DFT results

BaSrTi2O6 (space group P4mm) (uniaxial [100] strain of +1.2%) was studied in PBE, where its atomic volume equals 12.8 Å^3/atom.

Within PBEsol, Sc2BiO4I (space group P4/mmm) is found to have an atomic volume of 18.9 Å^3/atom.

CuAu-ordered InGaSb2 (space group P-4m2) was studied in PBEsol (remark: doubtful: the k-mesh, or the interpolation on it, may be too coarse), where its aggregate compressional wave velocity V_P equals 3.660 km s⁻¹, its S-wave velocity of the polycrystalline material equals 2.002 km s⁻¹ and its Debye temperature (elastic) equals 210.5 K.

NbMoCo6 (space group P-6m2) was studied in PBEsol, where its density of states within about 0.2 eV of the Fermi energy equals 1.052 states/eV per atom and its maximum site-projected spin moment equals 0.000 Bohr magnetons.

Within PBEsol, MgZnSbI (space group P3m1) is found to have a theoretical density of 4.131 g/cm^3, an average nearest-neighbour interatomic distance of 2.678 Å, a unit cell dimension a of 4.695 Å, a unit cell dimension c of 7.126 Å and an average distance from the Sb site to its 4 nearest neighbors of 2.671 Å.

Within PBE, RbRu2Ge2 (space group Fddd) is found to have an atomic volume of 22.3 Å^3/atom.

WNb3 (space group P2/m) was studied in PET-OMat-S (machine-learned potential), where its min. optical phonon freq. at Γ (imag. as negative) equals 123.4 cm-1.

Within PBE, Ca2CdCuS4 (space group P4/mmm) is found to have a theoretical density of 3.804 g/cm^3, an average nearest-neighbour interatomic distance of 2.755 Å, a unit cell dimension a of 5.517 Å, a unit cell dimension c of 5.511 Å and an average distance from the Cu site to its 6 nearest neighbors of 2.758 Å.

Within PBEsol0, epsilon-FeSi (space group P213) is found to have a computed minimum vertical band gap of 2.212 eV. In the lab, it shows a smallest direct gap of 0.07 eV (cubic FeSi (B20), single crystal, 7 K, spectroscopic ellipsometry).

zinc-blende GaSb (space group F-43m) was studied in PW91, where its ΔE_f equals -0.18 eV/atom. When it is measured, the formation enthalpy is -41.8 kJ/mol, or -0.217 eV/atom (298 K).

Within PET-OMAD-S (machine-learned potential), B5P3As2 (space group R3m) (remark: without LO-TO splitting) is found to have a highest Γ-point phonon frequency of 775 cm-1.

Within PBEsol, NbFeZn2 (space group P4/mmm) is found to have a total magnetic moment per atom of 0.60 Bohr magnetons per atom.

InTaO4 (space group Cmmm) was studied in PBE, where its atomic volume equals 12.8 Å^3/atom. In the lab, InTaO4 (P2/c) shows a volume of 11.98 Å³/atom (diffraction).

Within PBE, Al3BSb4 (space group P-43m) (-2% uniaxial strain along [001]) is found to have a theoretical density of 4.489 g/cm^3, an average nearest-neighbour interatomic distance of 2.484 Å, a minimum first-shell distance around Sb of 2.371 Å, a first-shell Sb bond distance (max.) of 2.678 Å and an average strain perpendicular to the loading direction of 0.669 %.

Within PBEsol, SO2 (space group P43212) is found to have a shear modulus (VRH average) of 3.39 GPa, a VRH Young's modulus of 8.12 GPa, an elastic stiffness coefficient c11 of 7.88 GPa, an elastic stiffness coefficient c12 of 3.61 GPa, an elastic stiffness coefficient c13 of 2.09 GPa and an elastic stiffness coefficient c33 of 9.17 GPa.

Within HSE06@PBE, spinel MgGa2O4 (space group Fd-3m) (-3% biaxial strain in the (001) plane, other dimensions held) is found to have a computed minimum vertical band gap of 5.496 eV.

Within PET-OMAD-S (machine-learned potential), Sr2Hg4CdIn (space group R-3m) is found to have an atomic volume of 25.2 Å^3/atom.

Within PBE, CsCl-type FeTi (remark: without LO-TO splitting) is found to have a highest Γ-point phonon frequency of 242 cm-1.

A sheet of NiO (+2% biaxial strain in its plane) was studied in PBE, where its min. optical phonon freq. at Γ (imag. as negative) equals 271.7 cm-1.

Y2GaAlN4 (space group Pmm2) was studied in PBE, where its effective mass of electrons equals 0.60 m_e.

Within PBEsol, AgZn (space group P4/mmm) (input structure: Cmmm, No. 65) (remark: doubtful) is found to have a mean Fermi velocity ⟨v_F⟩ of 14.11 10⁵ m/s.

Within GW (G0W0 from PBE), In2PAs (space group P-4m2) is found to have a computed band gap of 0.78 eV.

Within MACE-MPA-0 (machine-learned potential), AlScO3 (space group P3m1) (remark: without LO-TO splitting) is found to have a highest Γ-point phonon frequency of 723 cm-1.

ZrWAlC (space group P3m1) (P3m1 site ordering, fraction of unlike pairs = 33%) was studied in SevenNet-l3i5 (machine-learned potential), where its atomic volume equals 15.1 Å^3/atom.

A free-standing 2D crystal of HfZrS4 (uniaxial strain of +3% in the sheet plane, transverse to the shortest primitive vector, no Poisson relaxation) was studied in GLLB-SC, where its hole conductivity effective mass (directional harmonic mean) equals 0.320 m_e.

2H-AlP was studied in HSE06, where its computed band gap equals 2.77 eV. When AlP (F-43m) is measured, the band gap is 2.45 eV (300 K, indirect absorption edge).

Ge3Si5 (space group Pm) was studied in optB86b-vdW, where its ΔE_f equals 0.01 eV/atom.

Hf2ZrTiSe8 (space group I-4) was studied in PBEsol, where its theoretical density equals 6.823 g/cm^3, its average nearest-neighbour interatomic distance equals 2.547 Å, its unit cell dimension a equals 6.429 Å, its unit cell dimension c equals 13.28 Å and its mean radius of the first coordination shell around the selenium site equals 2.612 Å.

Ni6SiS2 (space group I4mm) was studied in PBEsol, where its ΔE_f equals -0.46 eV/atom.

cubic perovskite YAlO3 (space group Pm-3m) was studied in PBEsol, where its elastic stiffness coefficient c44 equals 153.0 GPa, its polycrystalline Poisson's ratio ν (Hill average) equals 0.221, its aggregate compressional wave velocity V_P equals 8.694 km s⁻¹, its S-wave velocity of the polycrystalline material equals 5.202 km s⁻¹ and its Debye temperature (elastic) equals 797.1 K. Experimentally, YAlO3 (perovskite structure, Pnma) has a longitudinal speed of sound of 8.12 km/s (polycrystal) and a transverse speed of sound of 4.57 km/s (polycrystal).

anti-PbCl2-type Cs2Se (relaxed from P21/c) was studied in PBEsol, where its atomic volume equals 42.7 Å^3/atom.

Cu2CdGeTe4 (space group I-4) (ε_biax = +1.5% in the (110) plane) was studied in PET-OMAD-S (machine-learned potential), where its atomic volume equals 28.7 Å^3/atom.